Simulation summary

* Al1 Cu2 Ga5 La2 (Amm2), +2.4% uniaxial strain along [001]: HISS+SOC computed band gap 0.00 eV
* Al1 Co4 In1 Ti2 (P4/mmm): DFT-PBEsol computed band gap 0.00 eV
* SiTe (Imma), on the lattice of SiSe: DFT (LDA) computed band gap 0.00 eV [measured: unstrained SiTe (amorphous): optical gap = 1.24 eV (mobility edge to mobility edge transition, pump-probe reflectivity)]
* Mg1 S3 Zn2 (C222$_1$): HSE06@PBE computed band gap 3.71 eV
* Mo3 S4 Se2 (Cm), +1.5% biaxial strain in the (001) plane: HSE06+D3 computed band gap 1.52 eV
* O (P42/mnm), at 3 GPa: rVV10 (remark: doubtful: the gap is so narrow that the bands may be crossed or inverted) computed band gap 0.10 eV
* cobalt(II) telluride (CoTe) (P4/nmm): DFT-HSE06 computed band gap 0.00 eV
* Ba1 Cl1 N1 Pb1 (Pmm2), at 4.5 GPa: DFT-HSE06 computed band gap 0.00 eV
* C4H5BrN2O (P-1), at 4 GPa: HISS computed band gap 4.97 eV
* Ga2Te2ClBr (Cm), on the lattice of Al2Te2ClBr: vdW-DF-cx computed band gap 1.41 eV
* F2 O9 Pb2 Ti4 (C2/m), -1% biaxial strain in the (010) plane: PBE0 computed band gap 4.46 eV [measured: unstrained F2 O9 Pb2 Ti4 (C2/m): band gap = 3.0 eV (powder, UV-visible diffuse reflectance)]
* C$_{14}$N$_2$H$_6$SeS (P1): HSE06+D3(BJ) computed band gap 2.15 eV
* Os2 S1 Sb2 Te1 (P$\bar{1}$): DFT-PBEsol computed band gap 0.60 eV
* Cl1 Sc1 Te1, 2D sheet: DFT-HSE06 computed band gap 1.91 eV
* H1 La1 O2 (P2$_1$/m): TASK computed band gap 5.93 eV
* chromium hexafluoride (CrF$_6$) (R$\bar{3}$): DFT-HSE06 computed band gap 3.39 eV